Calculated properties

| Compound | Space group | System | experimental value | Functional | Cell volume per atom [Å³/atom] |
|---|---|---|---|---|---|
| hexagonal praseodymium(III) oxide | - | biaxial ε_∥ = +1%, (10-10) plane | unstrained Pr2O3 (P321): volume = 15.40 Å³/atom (diffraction) | PBE | 15.4 |
| In3Ga5N8 | P3m1 | - | - | PBE | 13.4 |
| ScMn6Ge6 | P6/mmm | +1% uniaxial strain along [1-100] | unstrained ScMn6Ge6 (P6/mmm): volume = 14.33 Å³/atom (diffraction) | PBE | 14.2 |
| anticotunnite sodium sulfide | - | - | Na2S (Fm-3m): volume = 23.39 Å³/atom (diffraction) | PBEsol+D3(BJ) | 19.6 |
| TaWMo2 | P2/m | - | - | RPBE | 16.6 |
| HfZr2N3 | P-3m1 | +1.2% [11-20] uniaxial strain | - | PET-OMAD-S (machine-learned potential) | 11.7 |
| VZn2Al | P4/mmm | -2% biaxial strain in the (100) plane | - | LDA | 12.8 |
| CaGa2 | Fd-3m | - | - | PBEsol | 20.0 |